GaAlSb2 (P-4m2) | B3PW91 | calculated VBM–CBM gap 1.37 eV
ordered Sc0.75Ga0.25N (Cmmm), (010) biaxial strain, ε = -1% | DFT-LDA | calculated VBM–CBM gap 0.40 eV
ordered Mg0.5Hg0.5S (R3m), under 3 GPa pressure | PBEsol0 | calculated VBM–CBM gap 2.40 eV
MnPt (P4/mmm), under uniaxial strain of +1.6% in the [001] direction | HSE06 hybrid DFT | calculated VBM–CBM gap 0.00 eV [observed: unstrained MnPt (P4/mmm): band gap = 0 eV (metallic, no gap)]
griceite (lithium fluoride), (110) biaxial strain, ε = +0.8% | DFT (PBEsol) | calculated VBM–CBM gap 8.95 eV [observed: unstrained LiF (Fm-3m): band gap = 14.2 eV (bulk)]
Au2GaO6Sc (P2/m) | GW (G0W0@HSE06) | calculated VBM–CBM gap 3.31 eV
Sr6S5Se (C2/m), +0.75% biaxial strain in the (001) plane | HSE06 hybrid DFT | calculated VBM–CBM gap 3.36 eV
Al3BN4 (P-43m) | PBEsol+SOC | calculated VBM–CBM gap 3.23 eV
AuC2Rb (P4/mmm), under uniaxial strain of -3% in the [001] direction | r2SCAN meta-GGA | calculated VBM–CBM gap 1.95 eV
ordered Hf0.5Ti1.5N (Amm2) | DFT (PBEsol) | calculated VBM–CBM gap 0.00 eV
K2AlF5 (P4/mmm) | WC | calculated VBM–CBM gap 6.62 eV
CsRbBr2 (P-6m2), 1 + 1 superlattice | HSE06 hybrid DFT | calculated VBM–CBM gap 5.11 eV
Nb4W (I4/m), +1.5% biaxial strain in the (001) plane | HSE12 | calculated VBM–CBM gap 0.00 eV
BaBrLuO6 (P312) | r²SCAN+D4 | calculated VBM–CBM gap 1.62 eV
CaLi2S4Si (I-42m) | optB86b-vdW | calculated VBM–CBM gap 2.61 eV
Cu3Au-type Cu3Pt, (001) biaxial strain, ε = +2.4% | DFT-LDA | calculated VBM–CBM gap 0.00 eV [observed: unstrained Cu3Pt (ordered L1_2, Pm-3m): band gap = 0 eV (metallic, no gap)]
tetrapalladium sulfide (P-42_1c), under uniaxial strain of +2.4% in the [100] direction | AM05 | calculated VBM–CBM gap 0.00 eV
GeSSe (P2/m) | r²SCAN+D3(BJ) | calculated VBM–CBM gap 0.18 eV
β-silicon nitride (P6_3/m), under uniaxial strain of -2% in the [0001] direction | DFT-LDA | calculated VBM–CBM gap 4.37 eV [observed: unstrained Si3N4 (amorphous): band gap = 5.0 eV (approximate value)]
AgPtTi (I4mm) | LAK | calculated VBM–CBM gap 0.00 eV
TiSi4C5 (I-4), +1.2% biaxial strain in the (001) plane | HSE06 hybrid DFT | calculated VBM–CBM gap 2.81 eV
FeCu3Si6N6 (P-31m) | r2SCAN meta-GGA | calculated VBM–CBM gap 0.00 eV
ordered Ga0.5Al0.5P0.375As0.625 (Cm), in the unit cell of In4Al4P3As5 | HSE06 hybrid DFT | calculated VBM–CBM gap 1.51 eV
Ga2InSb3 (I-4m2) | HSE06 hybrid DFT | calculated VBM–CBM gap 0.48 eV
CaO6SnTi2 (Amm2) | DFT-LDA | calculated VBM–CBM gap 1.39 eV
ZrSn3S6Se2 (R-3m) | GW (G0W0@r²SCAN) | calculated VBM–CBM gap 1.40 eV
barium disilicide (P6/mmm), under uniaxial strain of +0.5% in the [11-20] direction | r2SCAN meta-GGA | calculated VBM–CBM gap 0.00 eV [observed: unstrained BaSi2 (orthorhombic, BaSi2 type, Pnma): band gap = 1.3 eV (300 K, indirect; one of two listed values)]
AgAlCuZn (F-43m) | HSE06 hybrid DFT | calculated VBM–CBM gap 0.00 eV
AgF6GaSn (P312), in the unit cell of NaSnGaF6 | DD-RSH-CAM | calculated VBM–CBM gap 5.81 eV
Ga5As4Sb (R3m), at 1.5 GPa | MS2 (remark: doubtful: the gap is so narrow that the bands may be crossed or inverted) | calculated VBM–CBM gap 0.04 eV
Ga2Se6Zn3 (R3), under uniaxial strain of +2% in the [0001] direction | DD-r²SCANH | calculated VBM–CBM gap 2.59 eV
double perovskite GeLa2MgO6 | HSE12+SOC | calculated VBM–CBM gap 6.56 eV